Computed values

Q: What does DFT-PBE give for a neutral vacant platinum site in PtTe (platinum telluride) (space group #166) (28-atom cell)?
A: The density of states within about 0.4 eV of the Fermi level is 0.490 states/eV per atom.

Q: What does DFT-PBE give for Ga₄Al₃BN₄As₄ (space group #156)?
A: The density of states within about 0.4 eV of the Fermi level is 0.120 states/eV per atom.

Q: What does DFT (LDA) give for Y2C electride (space group R-3m)?
A: The density of states within about 0.2 eV of the Fermi level is 0.946 states/eV per atom and the mean Fermi velocity is 2.180 10⁵ m/s.

Task: estimate the SevenNet-0 (machine-learned potential) result for Zr₂HfPbSi₂O₁₂ (space group #5).
Answer: highest zone-centre vibration of the computed cell 1013 cm⁻¹

Task: estimate the DFT-PBE result for a neutral Be vacancy (site 1 of 10) in Be24HfMn (space group C2/m) (26-atom cell).
Answer: density of states within about 0.4 eV of the Fermi level 0.247 states/eV per atom, spin polarisation near the Fermi level 2.54 %, net spin moment of the cell 2.531 μB and largest spin moment on one atom 2.551 μB

Q: What does rVV10 give for a selenium atom occupying a phosphorus lattice site in TiVP₂Te₆ (space group #5) (25% Se)?
A: The lattice constant a is 7.386 Å, the lattice constant b is 11.57 Å, the lattice constant c is 7.414 Å, the mean distance from the doped site to its nearest neighbour is 2.377 Å and the change in volume per atom is 1.357 %.

Q: What does PET-OMat-S (machine-learned potential) give for the (11-20) facet of ZrTaC₂ (zirconium tantalum carbide) (space group #166) (4.8 Å film)?
A: The surface energy is 3.21 J/m².

Task: estimate the PET-MAD-S 1.6 (machine-learned potential) result for a neutral Si-on-Pt antisite (4-fold site) in Pt2Si (space group P31m) (27-atom cell, Pt-rich).
Answer: formation energy 3.55 eV

Q: What does DFT-PBE give for the (11-20) surface of InAuCuSb (space group P3m1) (8.6 Å film)?
A: The mean distance to the nearest neighbour is 2.675 Å, the distance between the film's outermost nuclei is 6.625 Å and the shortest distance between two atoms is 2.634 Å.

Q: What does DFT-PBEsol give for the (10-10) surface of wurtzite BP (space group P63mc) (13.8 Å film)?
A: The ionization energy is 4.92 eV.

Task: estimate the DFT-PBEsol result for GaBP₂ (space group #26) (remark: doubtful: the gap is so narrow that the bands may be crossed or inverted).
Answer: calculated band gap 0.10 eV

Task: estimate the DFT-PBE result for wurtzite CdS (11-20) (12.4 Å film) (remark: doubtful: it includes the strain energy of another functional's geometry).
Answer: surface energy 0.32 J/m²

Task: estimate the DFT-PBEsol result for Bi substituting for Hf (5-fold site) in Hf4N3 (space group I4/mmm) (12.5% Bi).
Answer: lattice constant a 4.602 Å, lattice constant c 9.033 Å, mean distance from the doped site to its 5 nearest neighbours 2.538 Å and change in volume per atom 5.634 %

Task: estimate the vdW-DF-C09 result for a neutral Cu vacancy in ScCu2GaO4 (space group P-3m1) (32-atom cell).
Answer: net spin moment of the cell 1 μB and largest spin moment on one atom 0.128 μB

Q: What does DFT-PBE give for a two-dimensional crystal of Na₂ReI₃Br₃?
A: The calculated band gap is 1.00 eV.

Q: What does PBE+D3(BJ) give for a neutral vacant silicon site (site 1 of 3) in ordered Ge₁.₅Si₁.₅N₄ (space group #6) (28-atom cell)?
A: The net spin moment of the cell is 3.996 μB and the largest spin moment on one atom is 0.627 μB.

Task: estimate the r2SCAN+rVV10 result for a sheet of 2H-WSSe (space group P63mc) (2 layers).
Answer: cleavage energy 0.42 J/m²

Q: What does AM05 give for As substituting for Si in Si (space group Ia-3) (1 in 32) (remark: doubtful: it includes the strain energy of another functional's geometry)?
A: The substitution energy is 0.21 eV.

Task: estimate the r2SCAN+rVV10 result for a two-dimensional crystal of GeSb₂SeTe₃ (space group #160) (2 layers) (remark: doubtful).
Answer: work function 3.98 eV

Task: estimate the DFT-PBEsol result for ordered AlP₀.₅As₀.₅ (11-20) (space group #156) (7.9 Å film).
Answer: mean distance to the nearest neighbour 2.361 Å, distance between the film's outermost nuclei 6.535 Å and shortest distance between two atoms 2.312 Å

Task: estimate the WC result for cubic InP (110) (space group #216) (12.6 Å film).
Answer: electron affinity 4.25 eV
Experiment gives the (110) surface of InP (F-43m) an electron affinity of 4.4 eV ((110) face, derived from the photoelectric threshold).

Q: What does DFT-PBEsol give for MnP (space group Pnma)?
A: The density of states within about 0.2 eV of the Fermi level is 0.613 states/eV per atom, the spin polarisation near the Fermi level is -26.51 % and the largest spin moment on one atom is 1.308 μB.
As measured, it has an ordered moment of 1.3 μB (for Mn).

Task: estimate the DFT (LDA) result for a two-dimensional crystal of MnReS₄ (manganese rhenium sulfide) (space group #2) (1 layer).
Answer: ionization energy 5.88 eV

Q: What does WC give for Sb substituting for Ge in W2GeSi3 (space group P2/m) (1 in 4)?
A: The density of states within about 0.4 eV of the Fermi level is 0.190 states/eV per atom.